First-principles data

Q: What does DFT-r2SCAN give for In8WSSe6 (P3m1) (+2.25% shear strain between [1-100] and [11-20])?
A: The theoretical energy band gap is 0.0 eV.

Task: estimate the MS2 result for cubic Ta$_{3}$SiC$_{4}$ (P-43m) (shear strain of +2.25% between the [001] and [110] directions).
Answer: theoretical energy band gap 0.0 eV

Q: What does DFT-PBE give for LiAgCl2 (Pmn21) (remark: without LO-TO splitting)?
A: The highest optical phonon frequency at Γ is 324 1/cm.

Task: estimate the GLLB-SC result for rhombohedral ordered Ge$_{1.5}$Si$_{1.5}$N$_{4}$ (R3) ((0001) plane strained biaxially by +2.25%).
Answer: theoretical E$_{g}$^dir 3.794 eV

Q: What does DFT-PBE give for YGaAl2N4 (P3m1) (-1% uniaxial strain along [0001])?
A: The volume per atom is 13 Å³ per atom.

Q: What does PBEsol+D3(BJ) give for trigonal CdB$_{2}$I$_{8}$ (P-3m1) (remark: doubtful)?
A: The hole conductivity effective mass (directional harmonic mean) is 1.089 m0.

Task: estimate the DFT-PBEsol result for Si2VMo2N5 (R3m) (+1.5% uniaxial strain along [0001]).
Answer: unit-cell edge length a 2.749 angstrom, c 40.45 angstrom, D$_{calc}$ 6.945 g cm⁻³, mean nearest-neighbour distance 1.981 angstrom, shortest V–neighbor distance in the first coordination shell 2.067 angstrom and longest center-to-vertex distance in the V coordination polyhedron 2.244 angstrom

Q: What does DFT-PBE give for CSi4 (R-3m)?
A: The E$_{form}$ is 0.3 eV/atom.

Task: estimate the DFT-r2SCAN result for monoclinic LiZr$_{2}$S$_{4}$ (C2/m) (under biaxial strain of -3.6% in the (100) plane, other dimensions fixed).
Answer: average DOS within approximately ±0.2 eV of the Fermi level 0.281 states/eV per atom, E$_{strain}$ 31.62 meV per atom and mean biaxial stress (tension positive) -7.341 GPa

Measurements on unstrained VZn3 (Pm-3m) find a volume of 14.24 Å³/atom (diffraction).
Q: What does WC give for cubic VZn$_{3}$ (Pm-3m) ((001) plane strained biaxially by -4.5%)?
A: The volume per atom is 13 Å³ per atom.

Q: What does DFT-PBEsol give for VAlO3 (R32) (+1% biaxial strain in the (0001) plane)?
A: The spin polarization near E$_{F}$ is 99.98 %, the maximum atom-resolved spin moment is 1.825 μB, the E$_{strain}$ is 2.340 meV per atom and the mean biaxial stress (tension positive) is 4.431 GPa.

Task: estimate the DFT-PBEsol result for tetragonal K$_{3}$BaSe$_{2}$Cl (P4/mmm).
Answer: conduction-band effective mass 0.35 m0

In experiments on Ni (Fm-3m), the shear modulus is 78 GPa (approximate), the Young's modulus is 214 GPa (293 K), the longitudinal speed of sound is 5814 m/s (polycrystal, hard) and the transverse speed of sound is 3 km/s (polycrystal, 295 K). In experiments on Ni (fcc, Fm-3m), the Poisson's ratio is 0.31.
Task: estimate the ADP (force field) result for hcp Ni (P6$_{3}$/mmc).
Answer: polycrystalline shear modulus in the Voigt-Reuss-Hill approximation 69.75 GPa, Young's modulus (Voigt–Reuss–Hill average) 182.5 GPa, E − E$_{fcc}$ 22.13 meV per atom, ν (Hill average) 0.308, polycrystalline longitudinal sound velocity 5.314 km/s and polycrystalline shear wave velocity 2.799 km/s

Task: estimate the EAM (force field) result for orthorhombic AuCuAl$_{4}$ (Cccm) ([100] axis strained uniaxially by -2.4%) (remark: doubtful: it relaxed to a cell whose proportions differ from the given one's by over 8%).
Answer: E$_{strain}$ 1.366 meV per atom and longitudinal stress in uniaxial tension (+) or compression (−) -1.092 GPa

Task: estimate the PBE+D3(BJ) result for hexagonal ordered W$_{0.5}$Mo$_{0.5}$SSe (P-6m2) ((0001) plane strained biaxially by +1.2%).
Answer: E$_{strain}$ 4.206 meV per atom and mean biaxial stress (tension positive) 2.971 GPa

In the lab, unstrained In0.5Ga0.5Sb (alloy, F-43m) shows a band gap of 0.34 eV.
Q: What does DFT-r2SCAN give for trigonal ordered In$_{0.5}$Ga$_{0.5}$Sb (P3m1) ([0001] axis strained uniaxially by -3%)?
A: The theoretical energy band gap is 0.0 eV.

In the lab, MoB2 (P6/mmm) shows a volume of 8.36 Å³/atom (diffraction).
Q: What does SCAN give for alpha-MoB$_{2}$?
A: The volume per atom is 9 Å³ per atom.

Task: estimate the DFT-PBEsol result for trigonal Pb$_{3}$SnNb$_{2}$O$_{9}$ (P-3m1).
Answer: E$_{form}$ -1.8 eV/atom

Task: estimate the WC result for trigonal MoVS$_{3}$Se (P3m1) ((0001) plane strained biaxially by -3.6%).
Answer: magnetization M 0.0 μB/atom

Q: What does MACE-MPA-0 (machine-learned potential) give for BaAg2S2 (P-3m1) (-1.5% biaxial strain in the (10-10) plane)?
A: The E$_{strain}$ is 3.093 meV per atom and the mean biaxial stress (tension positive) is -1.345 GPa.

In the lab, CdTe (F-43m) shows a band gap of 1.4 eV (zincblende).
Task: estimate the GW (G₀W₀@PBE) result for CdTe.
Answer: theoretical energy band gap 1.3 eV

Task: estimate the PET-OMAD-S+D3(BJ) (machine-learned potential) result for a two-dimensional (2D) nanosheet of ZrS$_{2}$ (uniaxial strain ε$_{xx}$ = -0.75%, x ∥ shortest lattice vector).
Answer: E$_{strain}$ 0.492 meV per atom and uniaxial stress (tension positive) -0.563 N/m

Task: estimate the DFT-PBEsol result for tetragonal Sr$_{2}$TiNbO$_{6}$ (I4/m) ([100] axis strained uniaxially by -1%).
Answer: volume per atom 12 Å³ per atom

Task: estimate the DFT-PBEsol result for hexagonal MoSn$_{2}$ (P6$_{2}$22).
Answer: frequency of the lowest Γ-point optical mode (negative values denote imaginary frequencies) 84.95 1/cm